## tetragonal Au4 Cu2 Ga1 (No. 139)
HSEsol results
theoretical electronic band gap: 0.00 eV

## triclinic Br1 Cl3 I8 (No. 1)
HSE06+D3(BJ) results
theoretical electronic band gap: 2.21 eV

## rhombohedral Ga2 Mg3 O6 (No. 160), -1.6% biaxial strain in the (0001) plane
evGW0@r²SCAN results
theoretical electronic band gap: 5.10 eV

## tetragonal Al1 As2 B1 (No. 115), -1.5% biaxial strain in the (001) plane
PBEsol+D3(BJ) results
theoretical electronic band gap: 0.25 eV

## tetragonal Cu1 F2 K1 (No. 122)
HSE12+SOC results
theoretical electronic band gap: 2.65 eV

## Pd (Fm-3m), +0.8% biaxial strain in the (110) plane
mBEEF results
theoretical electronic band gap: 0.00 eV
expt.: unstrained Pd (Fm-3m): band gap 0 eV (a metal, no gap)

## Lu2SnSe (R-3m), on the lattice of La2SnSe
HSE06 results
theoretical electronic band gap: 0.00 eV

## tetragonal At2 Cl2 Cs2 Pb1 (No. 139), at 3 GPa
HSE06 results
theoretical electronic band gap: 2.78 eV

## TlInTe2 (I-4m2)
TPSSh results
theoretical electronic band gap: 0.93 eV
expt.: TlInTe2 (I4/mcm): band gap 0.86 eV (indirect)

## tetragonal Al5 Cu1 Hf1 (No. 123)
HISS results
theoretical electronic band gap: 0.00 eV

## tetragonal Ag1 Au6 Cu1 Sc4 (No. 107)
WC results
theoretical electronic band gap: 0.00 eV

## Rh3P3I5Cl (P31m)
HISS+SOC results
theoretical electronic band gap: 0.40 eV

## tetragonal Au2 In1 Pt1 (No. 123)
HISS results
theoretical electronic band gap: 0.00 eV

## cubic C4 Cd5 Mg3 (No. 215)
PBEsol results
theoretical electronic band gap: 0.00 eV

## CaSiTeO6 (P-6c2), +4.5% uniaxial strain along [0001], other dimensions held
HSE06 results
theoretical electronic band gap: 5.34 eV

## rhombohedral Ni2 Pt1 Si4 (No. 166), at 9 GPa
LDA (VWN) results
theoretical electronic band gap: 0.00 eV

## CsIO3 (R3m)
PBEsol results
theoretical electronic band gap: 2.76 eV
expt.: band gap 4.2 eV (powder)

## trigonal N6 Ti2 V1 Zr3 (No. 164), on the lattice of HfZr3Ti2N6
HSE12 results
theoretical electronic band gap: 0.00 eV

## InAl2GaO6 (Cm)
evGW0@PBEsol results
theoretical electronic band gap: 5.05 eV

## CaTiF6 (Fm-3m)
PBEsol results
theoretical electronic band gap: 4.82 eV

## monoclinic Nb1 Se4 Te1 (No. 15)
PBEsol+DMFT results
theoretical electronic band gap: 0.00 eV

## Cu3TaSe3Te (R3m)
HSE06 results
theoretical electronic band gap: 2.18 eV

## tetragonal Cd1 Li1 P1 Se4 (No. 82)
optB88-vdW results
theoretical electronic band gap: 1.51 eV

## Ti3Pt (Pm-3n), +2% biaxial strain in the (111) plane
LDA results
theoretical electronic band gap: 0.00 eV
expt.: unstrained Ti3Pt (A15, Pm-3n): band gap 0 eV (a metal, no gap)

## monoclinic Ca1 Ge2 Zn2 (No. 12)
HSE12s results
theoretical electronic band gap: 0.00 eV

## SrCaI4 (P2/m), +2% biaxial strain in the (100) plane
HSE06+D3 results
theoretical electronic band gap: 4.68 eV

## tetragonal Cu1 In1 O3 Se1 Sr2 (No. 129), on the lattice of Sr2CuInO3S
r²SCAN+D3(BJ) results
theoretical electronic band gap: 1.19 eV
expt.: unstrained Cu1 In1 O3 Se1 Sr2 (P4/nmm): band gap 1.88 eV (powder, diffuse reflectance)

## hexagonal Al1 C2 Hf4 Se1 (No. 187)
HSE06 results
theoretical electronic band gap: 0.00 eV

## tetragonal Pt2 Sc1 Zn1 (No. 139), -1.5% uniaxial strain along [100]
LDA (VWN) results
theoretical electronic band gap: 0.00 eV

## orthorhombic Ba2 Ge4 Pt2 Sb1 Sn1 (No. 38)
r²SCAN+rVV10 results
theoretical electronic band gap: 0.00 eV

## tetragonal Au1 K1 S2 (No. 127)
PBEsol results
theoretical electronic band gap: 1.01 eV

## orthorhombic Cl4 Cs1 K3 (No. 65), +3% biaxial strain in the (010) plane
M11 results
theoretical electronic band gap: 10.41 eV